1. PtLuP (P-6m2), at the lattice parameters of YPtP: r2SCAN (remark: without LO-TO splitting) highest optical phonon frequency at Γ 307 cm^-1
2. Rb2SeCl4IBr (I4mm): r2SCAN+D4 computed VBM–CBM gap 1.95 eV
3. VPd2Au (P4/mmm), -1.5% uniaxial strain along [100]: TM (remark: doubtful) energy relative to the unstrained structure 2.985 meV atom⁻¹
4. Ga2Au2ScLa (C2/m): PET-MAD-S 1.6 (machine-learned potential) highest Γ-point phonon frequency of the simulation cell 212.6 cm^-1
5. TiCoCuAl (Pmmm): PET-OMat-S (machine-learned potential) bulk modulus B 144 GPa
6. hcp Ir (P63/mmc), +2.4% biaxial strain in the (11-20) plane: LDA N(E) within ~0.2 eV of E_F 1.235 states/eV per atom, mean Fermi speed 5.188 10⁵ m/s
7. chalcopyrite AgGaSe2 (I-42d): GAM volume 27.5 Å^3/atom [lab value: volume = 24.26 Å³/atom (diffraction)]
8. Nb2WTaS8 (P3m1): SCAN+rVV10 volume 19.2 Å^3/atom
9. AgPdSc (P6_3/mmc): PBEsol bulk resistivity × MFP, c direction 13.73 10⁻¹⁶ Ω m²
10. Rb2TlInO4 (P2/m), +2% biaxial strain in the (010) plane, other dimensions held: HSE06 computed VBM–CBM gap 2.33 eV
11. Sc5Y3Sr4O16 (Pm): r2SCAN volume 13.3 Å^3/atom
12. AuLuSSe (R-3m), at the lattice parameters of LuAgSSe: r2SCANh computed lowest direct band-gap energy E_dir 1.949 eV
13. Cu4NbMg (F-43m): optPBE-vdW volume 14.2 Å^3/atom
14. In3AlP3As (Pm): r2SCAN D_calc 4.496 g cm⁻³, ⟨d_NN⟩ 2.475 Å, length of lattice vector a 6.767 Å, b lattice parameter 4.113 Å, c-axis length 7.156 Å, angle between the a and c axes of the conventional cell 90.22 deg
15. MgZn7S8 (P3m1): PBEsol formation energy from the elements -0.90 eV/atom
16. Si2GeC (Cm): HSE06 volume 14.9 Å^3/atom